When monoclinic ordered Ge₀.₁₂₅Si₀.₈₇₅ (space group Cm) ((001) in-plane biaxial strain of -1.6%) is calculated with LC-ωPBE (remark: without LO-TO splitting), the highest phonon wavenumber at q = 0 (without LO–TO splitting) is 576 cm⁻¹.
When tetragonal HgZnZr₂Sc₈ (space group I4/mmm) (ε_[110] = -1%, uniaxial) is calculated with DFT (PBEsol), the volume per atom is 21.9 Å³ per atom.
When I8BrCl3 (space group P1) (-0.75% biaxial strain in the (100) plane) is calculated with rVV10, the ΔE vs. the undeformed cell is 0.263 meV/atom and the mean biaxial stress (tension positive) is -0.146 GPa.
We ran MACE-MPA-0 (machine-learned potential) on orthorhombic SnPd₂Ca₂ (space group Immm) and found that its modulus of rigidity (Hill average) is 24.54 GPa, its Young's modulus (Voigt–Reuss–Hill average) is 64.21 GPa, its VRH Poisson's ratio is 0.308, its speed of sound (longitudinal, polycrystalline) is 3.895 km/s, its transverse acoustic velocity vT in polycrystalline form is 2.051 km/s and its Debye temperature from elastic constants is 238.6 K.
When NbZrCu2 (space group P4mm) is calculated with HSE06 hybrid DFT, the D(E) averaged from about 0.2 eV below to about 0.2 eV above EF is 0.314 states/eV per atom, the Fermi velocity averaged over the Fermi surface is 5.867 10⁵ m/s, the modulus of rigidity (Hill average) is 54.42 GPa, the Young's modulus (Voigt–Reuss–Hill average) is 145.1 GPa, the C11 is 184.5 GPa and the C12 is 121.2 GPa.
We ran MACE-MPA-0 (machine-learned potential) on tetragonal Rh₂Mo₅Ta (space group P4̄m2) and found that its volume per atom is 15.7 Å³ per atom.
When monoclinic Nb₂CaO₆ (space group C2/m) is calculated with r2SCAN meta-GGA (remark: doubtful), the hole eff. mass (directional harmonic avg.) is 1.494 m0.
We ran r2SCAN meta-GGA on trigonal Mn₃Hg₃Se₄Te₂ (space group P3m1) (remark: not the ground state) and found that its crystal density is 6.249 g/cc, its average nearest-neighbor distance is 2.610 Å, its a is 4.388 Å, its c-axis lattice parameter is 21.32 Å and its mean distance between the mercury site and the 4 closest atoms is 2.712 Å.
When cubic ZnNiPtHf (space group F4̄3m) is calculated with DFT (PBEsol), the heat of formation is -0.65 eV per atom.
When orthorhombic ordered PtCd₀.₅Zn₀.₅ (space group Pmmm) (lattice fixed to that of Pt₂AgZn) is calculated with r2SCAN meta-GGA, the resistivity ρ at 300 K is 3.5 μΩ cm.
When tetragonal Al₂IrV (space group P4/mmm) is calculated with DFT (PBEsol), the C13 is 159.7 GPa, the C33 is 243.2 GPa, the C44 is 125.2 GPa, the isotropically averaged Drude plasma energy is 4.859 eV, the free-carrier plasma energy in the ab plane is 5.513 eV and the c-axis Drude plasma frequency is 3.171 eV.
In the lab, unstrained MgO (Fm-3m) shows a volume of 9.34 Å³/atom (296 K, diffraction). When MgO (space group Fm-3m) (+1% uniaxial strain along [001]) is calculated with DFT (PBEsol), the volume per atom is 9.4 Å³ per atom.
When monoclinic SrCF (space group C2/m) is calculated with DFT (PBEsol), the Debye temperature from elastic constants is 249.7 K.
When AgGaSTe (space group I212121) is calculated with GW (G0W0 from PBEsol), the calculated direct gap Eg,dir is 1.329 eV.
When La2PdCu (space group Amm2) is calculated with r2SCAN+rVV10, the heat of formation is -0.47 eV per atom.
When rhombohedral AuLaGe₂ (space group R3̄m) is calculated with PET-OMat-S (machine-learned potential), the C44 is 31.76 GPa, the VRH Poisson's ratio is 0.349, the speed of sound (longitudinal, polycrystalline) is 3.578 km/s, the transverse acoustic velocity vT in polycrystalline form is 1.725 km/s and the Debye temperature from elastic constants is 205.1 K.
We ran DFT (PBEsol) on MgTe (space group F-43m) (-1% uniaxial strain along [001]) and found that its ΔE vs. the undeformed cell is 0.201 meV/atom and its uniaxial stress (+ tensile, − compressive) is -0.189 GPa.
When monoclinic Co₃K₂CsSe₆ (space group C2/m) is calculated with PBEsol+U, the hole eff. mass (directional harmonic avg.) is 0.428 m0 and the energy relative to the composition-weighted average of KCoSe₂ and CsCoSe₂ in their R3̄m forms is 8.635 meV/atom.
When rhombohedral AlCrH₆ (space group R3̄) is calculated with PBEsol+U, the calculated bandgap energy is 1.07 eV.
We ran HSE06 hybrid DFT on KSnAs (space group P3m1) and found that its wavenumber of the lowest-lying optical phonon at the Brillouin zone centre (negative if imaginary) is 83.94 cm⁻¹.
We ran r2SCAN meta-GGA on cubic Ti₃Ge (space group Pm3̄m) and found that its heat of formation is -0.42 eV per atom.
We ran DFT (PBEsol) on rhombohedral PbIn₂Cl₆ (space group R3) and found that its Debye temperature from elastic constants is 106.5 K.
We ran r2SCAN meta-GGA on monoclinic Cd₂BN₂Cl (space group C2/c) and found that its heat of formation is -0.56 eV per atom.
When triclinic ordered BaSe₁.₅S₀.₅ (space group P1) is calculated with DFT (PBEsol), the hole eff. mass (directional harmonic avg.) is 1.077 m0, the modulus of rigidity (Hill average) is 10.32 GPa, the Young's modulus (Voigt–Reuss–Hill average) is 28.33 GPa, the VRH Poisson's ratio is 0.372, the speed of sound (longitudinal, polycrystalline) is 3.229 km/s and the transverse acoustic velocity vT in polycrystalline form is 1.456 km/s.